Calculated properties

Compound & Symmetry & System & experiment & Functional & Remark & Result \\
\hline
Mg3Zn2O5 & Immm & In substituting for Zn, 1 in 10 & - & DFT-PBE & - & substitution energy 1.78 eV \\
2H graphite (carbon) & - & isolated sheet, 2L & C (monolayer graphene, P63/mmc): work function = 4.52 eV (monolayer, scanning Kelvin probe force microscopy) & DFT (LDA) & doubtful & work function 4.52 eV \\
hcp ruthenium(10-10) & P6$_3$/mmc & 7.0-Å-thick slab & work function = 4.6 eV (single crystal, (10-10) face, recommended from several methods) & DFT-PBEsol & - & work function 4.91 eV \\
Pt$_8$In$_2$As & P4/mmm & - & a = 3.987, c = 11.079 Å (tetragonal) & DFT (r2SCAN) & - & unit-cell parameter a 4.009 Å; lattice constant c 11.21 Å \\
CdHgS$_2$ & - & slab model of the (11-20) surface, ≈8 Å thick, S → Se substitution at the outermost S sites & - & DFT-PBEsol & - & average distance from each atom to its closest neighbor 2.526 Å; separation of the outermost nuclei along the surface normal 6.977 Å; nearest-neighbour separation between a substitutional atom and the host film 2.557 Å \\
Cs$_2$AgAuI$_3$Cl$_3$ & Fmm2 & - & - & MACE-MPA-0+D3(BJ) (machine-learned potential) & doubtful: the cell and its end members may not have kept one structure & mixing energy relative to Cs$_2$Au$_2$I$_3$Cl$_3$ and Cs$_2$Ag$_2$I$_3$Cl$_3$ in the Fmm2 structure 5.899 meV atom⁻¹ \\
Sr3TiMoO8 & R3m & - & - & PET-MAD-S 1.6 (machine-learned potential) & - & maximum phonon frequency at Γ (simulation cell) 932.0 cm⁻¹ \\
AgCdIn & Fmmm & - & - & AM05 & - & N(E) within ~0.2 eV of E$_F$ 0.309 states/eV per atom \\
Ga$_6$InAlN$_8$ & P-42m & $\mathrm{C_{N}}$ defect (next to 3 Ga and 1 In), C doping level: 6.25% & - & DFT-PBE & - & computed largest E$_g$ near the Fermi energy 1.286 eV; computed energy separation between the highest filled and lowest empty states 0.000 eV \\
β-TaNO & P2$_1$/c & $\mathrm{Ge_{N}}$ defect, substitution level 1/8 & - & DFT-PBEsol & doubtful: it includes the strain energy of another functional's geometry & substitution energy 8.08 eV \\
Y4PS3 & Pm-3m & - & - & DFT-PBE & - & N(E) within ~0.4 eV of E$_F$ 0.369 states/eV per atom; shear modulus (VRH average) 55.04 GPa; Hill-averaged Young's modulus 137.9 GPa; maximum phonon frequency at Γ (simulation cell) 300.9 cm⁻¹ \\
Li$_3$Cl$_2$I(110) & I4/mmm & 5.5-Å-thick slab & - & DFT-PBEsol & - & CBM depth below vacuum 1.62 eV \\
AlIn$_5$As$_6$(010) & Cm & 19.2-Å-thick slab & - & DFT-PBE & doubtful: it includes the strain energy of another functional's geometry & surface energy 0.49 J/m² \\
AgCuIn$_2$S$_4$ & I-4 & $\mathrm{Vac_{In}}$[0] defect (site 1 of 2), 32-atom supercell, elemental reference states & - & PBE+D3(BJ) & doubtful: it includes the strain energy of another functional's geometry & formation energy 3.55 eV \\
BiSbTe$_3$ & R3m & isolated sheet, 1 layer thick & - & hybrid DFT (HSE06) & doubtful & CBM depth below vacuum 4.16 eV \\
Cr & Im-3m & - & - & DFT (LDA) & doubtful & N(E) within ~0.4 eV of E$_F$ 0.775 states/eV per atom \\
AuAg$_3$ & P-6m2 & $\mathrm{Pt_{Au}}$ defect, Pt doping level: 25% & - & DFT (LDA) & doubtful & N(E) within ~0.4 eV of E$_F$ 0.310 states/eV per atom \\
alpha-tin selenide & - & isolated sheet, 1 layer thick & bulk SnSe (Pnma): smallest direct gap = 1.3 eV (bulk) & HSE06@PBE & - & computed minimum direct band gap 1.663 eV \\
TaS2 & - & sheet & - & DFT (LDA) & - & N(E) within ~0.4 eV of E$_F$ 0.440 states/eV per atom \\
MgCd$_4$Se$_5$(11-20) & R3m & 6.5-Å-thick slab & - & PBEsol+D3 & doubtful: it includes the strain energy of another functional's geometry & surface energy 0.59 J/m² \\
Mn$_2$NbVO$_7$ & Cm & - & - & r²SCAN+rVV10 & doubtful: it includes the strain energy of another functional's geometry & ΔE$_f$ -2.52 eV per atom \\
Fe$_6$Co$_5$Ni(010) & Cmmm & 11.9-Å-thick slab & - & DFT (r2SCAN) & - & average distance from each atom to its closest neighbor 2.414 Å; separation of the film's two opposite outermost atomic planes 10.12 Å; shortest interatomic distance 2.340 Å \\
Si$_6$Ge$_5$Sn & P3m1 & - & - & LAK & - & ΔE$_f$ 0.09 eV per atom \\
SiGe$_5$C$_2$ & P-42m & $\mathrm{Al_{Ge}}$ defect (next to 4 Ge), substitution level 1/20 & - & DFT-PBE & - & unit-cell parameter a 5.089 Å; lattice constant c 5.327 Å; mean distance between the dopant and its 4 nearest neighbours 2.404 Å; ΔV$_{atom}$/V$_{atom}$ 0.029 % \\